{"compound": "MnPbTeO6", "space_group": "P312", "system": "F substituting for O, 2.78% F", "method": "HISS", "remark": "not the ground state", "calculated width of the largest electronic gap close to EF [eV]": 2.760, "calculated energy of the lowest unoccupied state relative to the highest occupied state [eV]": 2.760, "total spin magnetic moment of the cell [μ_B]": 19, "max. atomic spin moment ms [μ_B]": 3.490}
{"compound": "Pb7SSe4Te2", "space_group": "I4mm, tetragonal", "system": "neutral missing Se atom (site 4 of 4), 28-atom supercell", "method": "r2SCAN+rVV10", "calculated width of the largest electronic gap close to EF [eV]": 0.270, "calculated energy of the lowest unoccupied state relative to the highest occupied state [eV]": 0.270}
{"compound": "HfSnTe4", "space_group": "Cmc21, orthorhombic", "system": "Bi replacing Te (site 4 of 4), 1 out of 24", "method": "HSE06+D3(BJ)", "calculated width of the largest electronic gap close to EF [eV]": 0.262, "calculated energy of the lowest unoccupied state relative to the highest occupied state [eV]": 0.000}
{"compound": "Ba2GaNbO6", "space_group": "P4/mmm, tetragonal", "method": "DD-r2SCANH", "calculated width of the largest electronic gap close to EF [eV]": 2.525, "calculated energy of the lowest unoccupied state relative to the highest occupied state [eV]": 2.525}
{"compound": "Sr2BN2F", "space_group": "Pnma", "method": "hybrid DFT (HSE06)", "calculated width of the largest electronic gap close to EF [eV]": 3.741, "calculated energy of the lowest unoccupied state relative to the highest occupied state [eV]": 3.741}
{"compound": "zinc aluminum selenide", "space_group": "P-42m, tetragonal", "method": "DFT (PBEsol)", "calculated width of the largest electronic gap close to EF [eV]": 2.059, "calculated energy of the lowest unoccupied state relative to the highest occupied state [eV]": 2.059, "expt.": "ZnAl2Se4 (I-4): band gap = 3.52 eV (13 K, optical energy gap)"}
{"compound": "Ba2VO4", "space_group": "P21/c", "system": "As substituting for O (site 4 of 4), 1 in 16", "method": "hybrid DFT (HSE06)", "calculated width of the largest electronic gap close to EF [eV]": 2.176, "calculated energy of the lowest unoccupied state relative to the highest occupied state [eV]": 2.176, "total spin magnetic moment of the cell [μ_B]": 3, "max. atomic spin moment ms [μ_B]": 0.762}
{"compound": "InSiTe3", "space_group": "P-31m, trigonal", "system": "Ru replacing Si, 1 out of 6", "method": "HSE06+D3(BJ)", "calculated width of the largest electronic gap close to EF [eV]": 0.461, "calculated energy of the lowest unoccupied state relative to the highest occupied state [eV]": 0.461}